{"formula": "hexagonal gold vanadium sulfide AuVS2", "sg": "P63/mmc, hexagonal", "xc": "DFT (r2SCAN)", "shear modulus G [GPa]": 51, "E-modulus [GPa]": 127}
{"formula": "monoclinic zirconium iron hydride Zr3Fe2H9", "sg": "P2/m, monoclinic", "xc": "DFT (r2SCAN)", "volume [Å^3/atom]": 8.2}
{"formula": "triclinic RuI2F4", "sg": "P-1, triclinic", "xc": "r2SCAN+rVV10", "theoretical minimum direct band gap [eV]": 0.89}
{"formula": "tetragonal BaZnSbP", "sg": "P4/nmm, tetragonal", "xc": "DFT (r2SCAN)", "volume [Å^3/atom]": 26.4}
{"formula": "monoclinic Ag2AuSbTe3", "sg": "Cc, monoclinic", "xc": "r2SCAN+rVV10", "shear modulus G [GPa]": 13.4, "E-modulus [GPa]": 35.8}
{"formula": "NdThOs3Si3", "sg": "P4/nmm", "xc": "DFT (r2SCAN)", "remark": "4f levels left out", "theoretical E_gap [eV]": 0.00}
{"formula": "hexagonal hafnium zirconium antimonide HfZr4Sb4", "sg": "P-6c2, hexagonal", "xc": "r2SCAN+rVV10", "magnetic moment [μB per atom]": 0.00}
{"formula": "VClF2", "sg": "I41/amd", "xc": "DFT (r2SCAN)", "formation energy [eV/atom]": -2.73}
{"formula": "triclinic lead iron fluoride Pb7Fe7F34", "sg": "P-1, triclinic", "xc": "r2SCAN+U", "theoretical E_gap [eV]": 0.97}
{"formula": "tetragonal cesium copper palladium fluoride Cs2CuPdF6", "sg": "I4/mmm, tetragonal", "xc": "r2SCAN+rVV10", "formation energy [eV/atom]": -2.28}
{"formula": "tetragonal strontium iron oxide Sr2Fe2O5", "sg": "I4/mmm, tetragonal", "experiment": "Sr2Fe2O5 (Ima2): band gap = 2.0 eV (film, optical transmission edge)", "xc": "r2SCAN+U", "theoretical E_gap [eV]": 1.38}
{"formula": "KNa2BP2", "sg": "I4/mmm", "xc": "r2SCAN+rVV10", "magnetic moment [μB per atom]": 0.00}
{"formula": "triclinic Ca(ClO4)2·4H2O", "sg": "P-1, triclinic", "xc": "an optimally tuned hybrid (PBE-based)", "theoretical energy difference ΔEg between the smallest direct and fundamental band gaps using the optimally tuned (OT) hybrid [eV]": 0.01, "tuned short-range Fock exchange fraction α [%]": 45.8, "mean-square spread of the Wannier orbital chosen for optimal tuning [Å²]": 2.64}
{"formula": "trigonal PbGe2O6", "sg": "P-31m, trigonal", "xc": "DFT (r2SCAN)", "crystallographic density Dx [g/cm³]": 7.67, "energy relative to competing phases [meV per atom]": 5, "cohesive energy per atom [eV/atom]": 4.61}
{"formula": "BaMnS2", "sg": "Cmcm", "xc": "r2SCAN+rVV10", "volume [Å^3/atom]": 24.9}
{"formula": "Hf5BAs3", "sg": "P63/mcm", "xc": "r2SCAN+rVV10", "formation energy [eV/atom]": -0.99}